Within DFT-PBEsol, ZnO in F-43m (-2% biaxial strain in the (001) plane) is found to have a volume per atom of 12 Å^3/atom. In experiments on unstrained ZnO (P63mc), the volume is 11.90 Å³/atom (298 K, diffraction). Within PET-OMat-S (machine-learned potential), sphalerite-type cadmium(II) selenide (at 1.5 GPa) is found to have a volume per atom of 29 Å^3/atom. In experiments on CdSe (P63mc) at ambient pressure, the volume is 28.05 Å³/atom (diffraction). Within DFT-r2SCAN, cubic zinc telluride (+1.6% (001) biaxial strain) is found to have a volume per atom of 29 Å^3/atom. Measurements on unstrained ZnTe (F-43m) find a volume of 28.08 Å³/atom (diffraction). Within DFT-r2SCAN, YAl2 in Fd-3m is found to have a volume per atom of 20 Å^3/atom. Within DFT (LDA), L10 AgPd is found to have a volume per atom of 15 Å^3/atom. Within DFT-PBEsol, CaGe in Cmcm, orthorhombic is found to have a volume per atom of 24 Å^3/atom. Within DFT-PBEsol, ceria (cerium(IV) oxide) (-1.5% (001) biaxial strain) is found to have a volume per atom of 13 Å^3/atom. In the lab, unstrained CeO2 (Fm-3m) shows a volume of 13.19 Å³/atom (295 K, diffraction). Si3Sn in P-4m2, tetragonal (-0.8% strain applied along the [100] axis) was studied in PET-OMat-S (machine-learned potential), where its volume per atom equals 24 Å^3/atom. Within DFT-PBEsol, Cr3Si-type Nb3Sb (-1.2% strain applied along the [001] axis) is found to have a volume per atom of 18 Å^3/atom. Measurements on unstrained Nb3Sb (Pm-3n) find a volume of 18.24 Å³/atom (diffraction). breithauptite (nickel monoantimonide) in P6_3/mmc, hexagonal was studied in DFT-r2SCAN, where its volume per atom equals 17 Å^3/atom. In the lab, it shows a volume of 17.22 Å³/atom (diffraction). Within GFN1-xTB (tight binding), AsB2N in P-4m2, tetragonal is found to have a volume per atom of 10 Å^3/atom. Within DFT-r2SCAN, HfN3Zr2 in I4/mmm, tetragonal is found to have a volume per atom of 12 Å^3/atom. antifluorite dipotassium sulfide was studied in DFT-PBEsol, where its volume per atom equals 33 Å^3/atom. As measured, K2S (Fm-3m) has a volume of 33.65 Å³/atom (diffraction). Mo2TaW in F-43m, cubic was studied in DFT-PBE, where its volume per atom equals 16 Å^3/atom. Within DFT-PBEsol, Cu2SbSn in P-6m2, hexagonal is found to have a volume per atom of 19 Å^3/atom. Within DFT-PBE, elemental bismuth in P6_3/mmc, hexagonal is found to have a volume per atom of 32 Å^3/atom. In experiments on Bi (R-3m), the volume is 35.07 Å³/atom (78 K, diffraction).